Benchmark for C6H18Cl2N2O2Zn (P21)

Volume. Measurements give 10.12 Å³/atom (diffraction). Calculations give 9.69 Å³/atom with r²SCAN+rVV10.